{"compound": "tetragonal Be2CdHgTe4", "space_group": "I-4, no. 82", "method": "r2SCAN0", "mean atomic volume [Å³/atom]": 27.8}
{"compound": "rhombohedral As4Ga4InP", "space_group": "R3m, no. 160", "system": "(0001) biaxial strain, ε∥ = +1.5%, ε⊥ = 0", "method": "DFT-HSE06", "calculated smallest valence-to-conduction band gap at the same k-point [eV]": 0.764, "energy relative to the unstrained structure [meV/atom]": 5.579, "average in-plane stress (σxx + σyy)/2 (tensile > 0) [GPa]": 2.450}
{"compound": "TiNH", "space_group": "F-43m", "system": "on the lattice of ZrNH", "method": "rSCAN", "calculated smallest valence-to-conduction band gap at the same k-point [eV]": 0.758}
{"compound": "Hg4Se2STe", "space_group": "Pm", "method": "DFT-HSE06", "formation energy from the elements [eV atom⁻¹]": -0.27}
{"compound": "trigonal Cd6SSe7Zn2", "space_group": "P3m1, no. 156", "method": "r2SCAN+SOC", "formation energy from the elements [eV atom⁻¹]": -0.77}
{"compound": "ferroelectric orthorhombic HfO2", "system": "uniaxially strained by -1% along [010]", "method": "PET-MAD-S 1.6 (machine-learned potential)", "directionally averaged lattice thermal conductivity κL at 300 K [W/(m·K)]": 11.64, "mean κ_lat of the monoisotopic crystal at T = 300 K [W/(m·K)]": 11.68, "experiment": "unstrained HfO2 (phase not stated): thermal conductivity = 1.14 W/(m K) (298 to 698 K)"}
{"compound": "fcc Ir", "method": "optB86b-vdW", "N(E) within ~0.2 eV of EF [states/eV per atom]": 0.965, "average electron speed at the Fermi level [10⁵ m/s]": 7.568, "direction-averaged Drude plasma frequency [eV]": 10.48, "(ρλ)_avg over directions [10⁻¹⁶ Ω m²]": 3.719, "experiment": "Ir (Fm-3m): product of resistivity and mean free path = 3.8 10⁻¹⁶ Ω m² (film, 295 K, by Fuchs' model, Fuchs-Sondheimer fit of resistivity against thickness)"}
{"compound": "rhombohedral AlGa2In2N5", "space_group": "R-3m, no. 166", "method": "DFT-r2SCAN", "electron effective mass [m0]": 0.27}